First-principles data

DFT-LDA predicts that ordered Co2Al2Si0.5Ge0.5 (space group C2/m, no. 12) has a mean density of states in a window of roughly ±0.4 eV centred on EF of 0.592 states/eV per atom.

r²SCAN predicts that LaHfGa2 (space group Cmmm) has a mean density of states in a window of roughly ±0.4 eV centred on EF of 0.746 states/eV per atom and a highest Γ-point phonon frequency of the simulation cell of 183.2 1/cm.

GGA-PBEsol gives ZrGe5Ta2C2 (space group I4/mmm, no. 139) a mean density of states in a window of roughly ±0.4 eV centred on EF of 0.707 states/eV per atom and a highest Γ-point phonon frequency of the simulation cell of 948.5 1/cm.

r²SCAN predicts that calcium aluminum tin germanide (CaAlSnGe2) (space group Cm, no. 8) has a mean density of states in a window of roughly ±0.4 eV centred on EF of 0.220 states/eV per atom and a highest Γ-point phonon frequency of the simulation cell of 257.4 1/cm.

r²SCAN gives the Pt-Rh-Cu-Al compound Pt3RhCu2Al6 (space group I4mm, no. 107) ((001) plane strained biaxially by +1%) a mean density of states in a window of roughly ±0.4 eV centred on EF of 0.331 states/eV per atom, a strain-induced change in total energy of 1.499 meV atom⁻¹ and a ⟨σ∥⟩ (tension positive) of 1.951 GPa.

mTASK gives zirconium molybdenum selenide (ZrMo2Se8) (space group C2/m, no. 12) a mean density of states in a window of roughly ±0.4 eV centred on EF of 0.438 states/eV per atom.

AM05 predicts that the Ta-V-Mn compound TaVMn2 (space group Cmmm, no. 65) has a mean density of states in a window of roughly ±0.4 eV centred on EF of 0.501 states/eV per atom.

GGA-PBEsol predicts that MnGa4 (space group Im-3m) (-1% biaxial strain in the (001) plane) has a mean density of states in a window of roughly ±0.4 eV centred on EF of 0.416 states/eV per atom, a highest Γ-point phonon frequency of the simulation cell of 357.9 1/cm, a maximum site-projected spin moment of 1.004 μB, a strain-induced change in total energy of 2.097 meV atom⁻¹ and a ⟨σ∥⟩ (tension positive) of -2.028 GPa. In the lab, unstrained MnGa4 (cubic PtHg4 type, Im-3m) shows an ordered moment of 0.8 μB (for Mn, 1.5 K, neutron powder diffraction).